BaAuAs (P-6m2, no. 187)
functional: r2SCAN+D3(BJ)
atomic volume: 27.0 Å3/atom

RbKAu2C4 (I4/mmm, no. 139)
functional: rSCAN
electron effective mass: 0.46 m_0

ZrCoZn (Imma, no. 74)
functional: r2SCAN
enthalpy of formation: -0.18 eV per atom

Li3TaO4 (C2/m, no. 12)
functional: LDA
calculated VBM–CBM gap: 2.51 eV
lab value: Li3TaO4 (alloy, Fm-3m): band gap 4.65 eV